Calculated properties

Compound & Space group & Method & Volume [Å3/atom] & expt. \\
\hline
Nb4W2Ta3 & No. 164 & r2SCAN & 17.4 & - \\
3R-AgInO2 & - & r2SCAN & 14.8 & volume = 14.63 Å³/atom (diffraction) \\